Computed values

ScGaAl$_2$O$_6$ in P$\bar{3}$m1, No. 164, +3% [0001] uniaxial strain; r²SCAN; calculated smallest direct gap: 4.099 eV
LiBi$_3$O$_8$ in C2/m, No. 12; PBEsol (remark: doubtful: two programs disagree under PBEsol); energy of formation: -0.82 eV per atom
Ba3Sc2Cu2O5S2 in I4/mmm, -1% biaxial strain in the (110) plane; r²SCAN; hole mass (harmonic mean over directions): 1.242 m_e; energy relative to the unstrained cell: 2.119 meV/atom; mean in-plane stress, positive in tension: -1.831 GPa
ScInAl$_2$N$_4$ in C2/m, No. 12; SCAN+rVV10; volume: 10.1 Å³ per atom
V2Nb7 in C2/m, at 2 GPa; PBEsol; bulk modulus: 189 GPa
YAg in Cmcm; PBEsol; volume: 23.7 Å³ per atom [lab value: YAg (Pm-3m): volume = 23.52 Å³/atom (diffraction)]
SnGeS3, sheet, +3% biaxial strain in its plane; PBEsol; ionization potential: 5.66 eV
ZrTaNi$_2$Au$_2$Al$_2$ in P3m1, No. 156; HSE06; calculated band gap: 0.00 eV